First-principles data

With r2SCAN+rVV10, we obtain for cubic perovskite RbSrCl3 an average volume per atom of 35 A^3/atom. With r²SCAN, we obtain for Pb4PtTi3O12 (I4mm, no. 107) an average volume per atom of 13 A^3/atom. Calculations on SrPaF7 (P21/m, no. 11) with r²SCAN yield an average volume per atom of 15 A^3/atom. Calculations on RhCu2Be2 (P2/m, no. 10) with r²SCAN yield an average volume per atom of 10 A^3/atom. Calculations on Y2NBr2 (R-3m, no. 166) with rev-vdW-DF2 yield an average volume per atom of 22 A^3/atom. Calculations on Ba2Sc4Cu11 (P-3m1, no. 164) with r²SCAN yield an average volume per atom of 21 A^3/atom. With r²SCAN, we obtain for Na2CN2 (C2/m) an average volume per atom of 13 A^3/atom. Calculations on K2BaO2 (P-3m1, no. 164) with r2SCAN+rVV10 yield an average volume per atom of 21 A^3/atom. Calculations on CsAcMo2O8 (I-4, no. 82) with r²SCAN yield an average volume per atom of 17 A^3/atom. Calculations on Ti2Nb2CuZn (Pmma, no. 51) with r²SCAN yield an average volume per atom of 16 A^3/atom. Calculations on Hf2N2Te (P-3m1, no. 164) with r²SCAN yield an average volume per atom of 16 A^3/atom. With r2SCAN+D4, we obtain for TeOBr2 (P21/m, no. 11) an average volume per atom of 26 A^3/atom. Experimentally, Na3VOS3 (Cmc21) has a volume of 21.35 Å³/atom (diffraction). Calculations on Na3VOS3 (Cmc21, no. 36) with r²SCAN yield an average volume per atom of 21 A^3/atom. With r²SCAN, we obtain for Na3Mg2SbO6 (C2/m, no. 12) an average volume per atom of 11 A^3/atom. With r²SCAN, we obtain for LiTmS2 (R-3m, no. 166) an average volume per atom of 20 A^3/atom. Calculations on Os2Ir2Pt (P3m1, no. 156) with r²SCAN yield an average volume per atom of 14 A^3/atom.